We ran r2SCAN, against HSE06's band edges on a substitutional B impurity at the Si site (BSi) in CaSiP2 (space group No. 92) and found that its depth of the donor charge transition level from the CBM is 0.89 eV, its trap depth of the deepest defect level, relative to the nearest band edge is 0.83 eV and its depth of the impurity acceptor level above the top of the valence band is 0.83 eV.
When OsRu2CeB2 (space group No. 65) is calculated with r2SCAN meta-GGA, the mass density is 11.58 g cm⁻³, the formation energy ΔE_cp relative to the most competing phases is 11 meV atom⁻¹, the E_coh is 6.68 eV/atom and the total DOS at the Fermi energy is 0.66 per eV per atom.
When a GaNi3Nb2(0001) slab (space group No. 194) is calculated with r2SCAN meta-GGA, the E_surf is 2.2 J/m2.
We ran r2SCAN meta-GGA on CrGe2 (space group No. 180) (spin-restricted) and found that its compression modulus is 160 GPa.
When the (21-1) surface of Ti5N2 (space group C2/c) is calculated with r2SCAN+rVV10, the E_surf is 2.6 J/m2.
We ran HSE06 hybrid DFT on CdAg2SiSe2S2 (space group No. 5) and found that its theoretical smallest direct band-gap energy E_g,dir is 1.85 eV and its theoretical band gap including spin-orbit coupling is 1.69 eV.
When interstitial S in Hf2NbC2 (space group C2/c) is calculated with r2SCAN meta-GGA, the S–host binding energy for a single guest atom is 2.28 eV, the volume change on inserting one S atom is 10.1 Å3 and the net spin moment change of the simulation cell after inserting one sulfur atom is 0.00 μ_B.
We ran r2SCAN meta-GGA on a neutral Pd vacancy (VPd) in Ga3Pd7 (space group No. 12) (under palladium-rich conditions) and found that its E_f is 1.3 eV.
We ran r2SCAN meta-GGA on a Zn5K2As4(100) slab (space group No. 63) and found that its ionization potential (IP) is 2.9 eV.
When Ir2VTi (space group No. 63) is calculated with r2SCAN meta-GGA, the formation energy per atom is -0.8 eV/atom.
We ran r2SCAN+rVV10 on Hf3GaN4 (space group No. 221) and found that its Wulff-averaged surface energy is 1.09 J/m2, its percentage of total facet area from the dominant form in the equilibrium morphology is 99 %, its degree of flatness of the equilibrium particle shape is 1, its elongation of the crystal's equilibrium form is 1, its sphericity of the Wulff shape is 0.91 and its formation energy of a 5 nm nanoparticle is -1.356 eV/atom.
We ran r2SCAN+rVV10 on an AlCuSeS(011) slab (space group No. 24) and found that its E_surf is 0.7 J/m2.
When NiTa2P (space group No. 11) is calculated with RPBE, the ΔE_H* − ΔE_N* (RPBE) is 1.069 eV.
We ran r2SCAN meta-GGA on Fe3Al2Si3 (space group P-1) and found that its elongation of the crystal's equilibrium form is 1.16, its degree of flatness of the equilibrium particle shape is 1.006, its percentage of total facet area from the dominant form in the equilibrium morphology is 14 %, its Wulff-averaged surface energy is 2.21 J/m2, its formation energy of a 5 nm nanoparticle is -0.082 eV/atom and its sphericity of the Wulff shape is 0.94.
We ran r2SCAN+rVV10 on GaZnLa (space group No. 194) and found that its compression modulus is 68 GPa.
When a Ga3AuMg3(20-1) slab (space group No. 12) is calculated with r2SCAN meta-GGA, the work function φ is 3.6 eV.
When a L12 Ir3Ta(110) slab (space group No. 221) is calculated with r2SCAN meta-GGA, the work function φ is 4.4 eV.
We ran GGA-PBEsol on ErCuGe (space group P63mc) and found that its volume per atom is 18 Å^3/atom.
We ran r2SCAN meta-GGA on GaPdY (space group No. 62) and found that its modulus of rigidity (G) is 28 GPa and its Young modulus is 78 GPa.
We ran r2SCAN+rVV10 on a HgRbSbSe3(11-1) slab (space group No. 14) and found that its E_surf is 0.3 J/m2.
When rhombohedral Al4C3 (space group R-3m) is calculated with r2SCAN meta-GGA, the volume per atom is 11 Å^3/atom. Experiment gives Al4C3 (R-3m) a volume of 11.42 Å³/atom (diffraction).
We ran band alignment in G0W0 (on r2SCAN's bands) on a NbMgO4(110) slab (space group No. 2) and found that its IP (G0W0) is 7.64 eV and its G0W0 electron affinity is 2.35 eV.
We ran r2SCANh on NaAsS2 (space group No. 14) and found that its formation energy per atom is -0.7 eV/atom.
When Al7Cr (space group No. 225) is calculated with r2SCAN meta-GGA, the rms Fermi velocity is 8.24 10⁵ m/s, the Drude plasma frequency for E ∥ a is 6.49 eV, the plasma frequency ω_p along b is 6.49 eV and the plasma frequency ω_p along c is 6.49 eV.
We ran r2SCAN meta-GGA on RuSi15N32 (space group No. 148) and found that its modulus of rigidity (G) is 334 GPa and its Young modulus is 758 GPa.
When Ga2GeTe (space group No. 122) is calculated with r2SCAN+rVV10, the volume per atom is 26 Å^3/atom.
We ran RPBE on Sn3PtBa (space group No. 107) (remark: −0.24 eV on another face) and found that its O adsorption energy (RPBE) is 0.17 eV.
We ran r2SCAN meta-GGA on Ca2Rb3F7 (space group No. 136) and found that its self-trapping energy for holes is 1.90 eV and its STH level depth is 4.73 eV.
We ran r2SCAN+rVV10 on NiTlS (space group No. 14) and found that its compression modulus is 42 GPa.
When InSc3O6 (space group No. 206) is calculated with r2SCAN meta-GGA, the formation energy per atom is -3.3 eV/atom.
We ran r2SCAN+rVV10 on the (10-14) surface of KScO2 (space group R-3m) and found that its ionization potential (IP) is 4.2 eV.
When RhNiBa2 (space group No. 160) is calculated with DFT-LDA, the μ_s (repulsion due to spin fluctuations) is 0.95.